DFT results

ZrCuAuP2 (P3m1, No. 156)
functional: DFT (r2SCAN)
V/N: 17 Å3/atom

neodymium(III) nitride (F-43m, No. 216)
functional: DFT (r2SCAN)
V/N: 21 Å3/atom
lab value: NdN (Fm-3m): volume = 16.90 Å³/atom (diffraction)

Ti3W2NiCu3 (Cmcm, No. 63)
functional: DFT (r2SCAN)
V/N: 14 Å3/atom

NaLa2Sc3 (P-3m1, No. 164)
functional: DFT (r2SCAN)
V/N: 30 Å3/atom

Al2TeO6 (Pnma)
functional: DFT (r2SCAN)
V/N: 10 Å3/atom

LaCuTe2 (P3m1, No. 156)
functional: r2SCAN+rVV10
V/N: 30 Å3/atom

PbGeO4 (I4_1/a, No. 88)
functional: DFT (r2SCAN)
V/N: 11 Å3/atom

CaY4N4 (R3m, No. 160)
functional: DFT (r2SCAN)
V/N: 17 Å3/atom

AlSe2 (P-3m1)
functional: r2SCAN+rVV10
V/N: 21 Å3/atom

LuPaO4 (R-3m, No. 166)
functional: DFT (r2SCAN)
V/N: 13 Å3/atom

K4MnNb2Te8 (P-1)
functional: r2SCAN+rVV10
V/N: 38 Å3/atom

CdZnBe2Te4 (I-4)
functional: r2SCAN+rVV10
V/N: 26 Å3/atom

NiHf(BO3)2 (Pnn2, No. 34)
functional: r2SCAN+U
V/N: 10 Å3/atom

Co3OsIr2 (Amm2, No. 38)
functional: DFT (r2SCAN)
V/N: 13 Å3/atom

Nb5N6 (P63/mcm)
functional: DFT (r2SCAN)
V/N: 11 Å3/atom
lab value: volume = 11.02 Å³/atom (diffraction)

divanadium pentoxide (P4/n, No. 85)
functional: r2SCAN+U+rVV10
V/N: 12 Å3/atom
lab value: V2O5 (Pmmn): volume = 12.91 Å³/atom (diffraction)

Ti2W2Au2C3 (P-3m1, No. 164)
functional: DFT (r2SCAN)
V/N: 13 Å3/atom

rock-salt HfC (Fm-3m)
functional: r2SCAN+rVV10
V/N: 12 Å3/atom

MnTeO5 (P2_1/c, No. 14)
functional: r2SCAN+U
V/N: 10 Å3/atom

Ba3SrCa2Mo2O12 (P-4m2)
functional: hybrid DFT (HSE06)
V/N: 14 Å3/atom

AlP (P63)
functional: DFT (r2SCAN)
V/N: 21 Å3/atom

Ag2Mg7GeTe10 (P2)
functional: r2SCAN+rVV10
V/N: 33 Å3/atom

W3Co3C (Fd-3m, No. 227)
functional: DFT (r2SCAN)
V/N: 12 Å3/atom

Zr3Ir (I-42m, No. 121)
functional: DFT (r2SCAN)
V/N: 21 Å3/atom
lab value: volume = 20.59 Å³/atom (diffraction)